Simulation summary

monoclinic Ge2 In4 La3 in C2/m (+3% biaxial strain in the (001) plane) was studied in r²SCAN, where its DOS near E_F (about ±0.2 eV) equals 0.387 states/eV per atom, its strain-induced change in total energy equals 22.12 meV per atom and its ⟨σ_∥⟩ (tension positive) equals 3.873 GPa.
tetragonal O8 S1 Te1 Zn2 in P4̄m2 was studied in SevenNet-l3i5 (machine-learned potential), where its ΔE_f equals -1.1 eV/atom.
Within HSE, cubic Cd1 Cu4 Hf1 in F4̄3m is found to have a mean atomic volume of 14 Å^3/atom.
monoclinic La1 Rb2 Te4 Y1 in P2/m was studied in MS1, where its mean atomic volume equals 40 Å^3/atom.
Within PET-OMat-S (machine-learned potential), rhombohedral Ge2 Mg2 S3 Se1 in R3̄m is found to have a stiffness matrix element C44 of 50.51 GPa, a Poisson's ratio (Hill) of 0.239, a longitudinal acoustic velocity (polycrystalline average) of 5.565 km/s, a transverse sound velocity v_t of the polycrystalline aggregate of 3.260 km/s and a Debye temperature from elastic constants of 398.0 K.
cubic SrSnO3 in Pm-3m (-1.5% biaxial strain in the (111) plane) was studied in HSE, where its mean atomic volume equals 13 Å^3/atom. Experimentally, unstrained SrSnO3 (Pnma) has a volume of 13.13 Å³/atom (diffraction).
Within LDA, HfTeHI in R3m (+6.75% shear strain between [1-100] and [0001]) is found to have a calculated direct band gap of 1.887 eV.
orthorhombic Mg4 Pd1 Rh1 in Cmmm was studied in GGA-PBEsol, where its ΔE_f equals -0.4 eV/atom.
trigonal Mg3 Rh2 in P3̄m1 was studied in MACE-MPA-0 (machine-learned potential), where its ΔE_f equals -0.3 eV/atom.
Within r²SCAN, beta-BiNbO₄ (-0.5% biaxial strain in the (010) plane) is found to have a mean atomic volume of 14 Å^3/atom. In experiments on unstrained BiNbO4 (P-1), the volume is 13.55 Å³/atom (diffraction).
Cu3VO4 in I-42m was studied in r²SCANh, where its calculated E_gap equals 1.3 eV. As measured, Cu3VO4 (I-42m) has an optical gap of 1.17 eV (roughly, at an unstated temperature, by diffuse reflectance, on a powder).
monoclinic As2 Ga5 P3 in C2 was studied in LDA, where its calculated direct band gap equals 1.055 eV. Experiment gives GaP0.6As0.4 (alloy, F-43m) a smallest direct gap of 2.16 eV (polycrystal, 1e+17 carriers per cm³, 300 K, electroreflectance).
orthorhombic Cu1 Mo1 Zr6 in Pmmm was studied in MACE-MPA-0 (machine-learned potential), where its mean atomic volume equals 21 Å^3/atom.
tetragonal Ag5 Cl4 F1 in I4/mmm was studied in PBE0, where its calculated E_gap equals 2.5 eV.
Within BEEF-vdW, CrSi in P213 (+3% biaxial strain in the (111) plane, other dimensions held) is found to have a strain-induced change in total energy of 30.55 meV per atom and a ⟨σ_∥⟩ (tension positive) of 12.66 GPa.
orthorhombic Fe4 Ni1 Pt3 in Pmmm was studied in PET-OMat-S (machine-learned potential) (remark: without LO-TO splitting), where its highest-frequency Γ mode without LO–TO splitting equals 237 1/cm.
CoRh3Bi4S4 in R3 was studied in HSE, where its ΔE_f equals -0.5 eV/atom.
rhombohedral Co2 Ni2 Ru1 Si10 in R3m was studied in MS-PBEl (remark: doubtful: it includes the strain energy of another functional's geometry), where its ΔE_f equals -0.3 eV/atom.
Within rev-vdW-DF2, trigonal Mo2 S8 Sn1 in P3̄m1 is found to have a DOS near E_F (about ±0.4 eV) of 0.550 states/eV per atom.
tetragonal Ag3 Pt1 in I4/mmm was studied in GGA-PBEsol, where its mean atomic volume equals 16 Å^3/atom.
Within MACE-MPA-0 (machine-learned potential), Np2Pt2Tl in P4/mbm (remark: not the ground state; without LO-TO splitting) is found to have a highest-frequency Γ mode without LO–TO splitting of 120 1/cm.
Within PET-OMAD-S (machine-learned potential), rhombohedral Al3 In4 N4 Sb3 in R3m is found to have a mean atomic volume of 19 Å^3/atom.
trigonal Al3 As2 In1 P2 in P3m1 (-1.5% uniaxial strain along [11-20], other dimensions held) was studied in GGA-PBEsol, where its CBM effective mass equals 0.36 m₀.
Within PBEsol+DMFT, tetragonal Co1 Ta2 in I4/mcm is found to have a largest screened d-shell local moment in the paramagnetic phase of 0.089 μB, a largest instantaneous d-shell magnetic moment of 1.435 μB and a quasi-particle mass in units of the bare band mass of 1.077.